Computed values

Ti2Ni (space group I4/mmm) by PBEsol → V/N 14 Å3/atom; vs observed: Ti2Ni (Fd-3m): volume 14.94 Å³/atom (diffraction)
tetragonal Hf<sub>2</sub>NbSn (space group P4/mmm, no. 123) by PBEsol → V/N 20 Å3/atom
orthorhombic Ir<sub>2</sub>In<sub>2</sub>B (space group Immm, no. 71) by r2SCAN+SOC → V/N 16 Å3/atom
InSbSe2 (space group P4/mmm) by r2SCAN → V/N 26 Å3/atom
TaW2Ti (space group Imm2) by r2SCAN → V/N 16 Å3/atom
cubic Cs<sub>3</sub>OI (space group Pm-3m, no. 221) by HSE06 → V/N 41 Å3/atom
tetragonal Li<sub>2</sub>RaGeSe<sub>4</sub> (space group I-42m, no. 121), -0.8% biaxial strain parallel to (001) by B3PW91 → V/N 27 Å3/atom
tetragonal CaMgIn (space group P4/nmm, no. 129), at a pressure of 2 GPa by r2SCAN+SOC → V/N 27 Å3/atom
cubic MnAu<sub>2</sub>Ga (space group Fm-3m, no. 225), ε_[110] = +1.2%, uniaxial by r2SCAN+rVV10 → V/N 16 Å3/atom
cubic Pb<sub>7</sub>SnTe<sub>8</sub> (space group Fm-3m, no. 225) by BEEF-vdW → V/N 36 Å3/atom
orthorhombic Ga<sub>2</sub>STe<sub>2</sub> (space group Imm2, no. 44), at a pressure of 4 GPa by LDA → V/N 25 Å3/atom
tetragonal BeMgSe<sub>2</sub> (space group I-42d, no. 122) by LDA → V/N 20 Å3/atom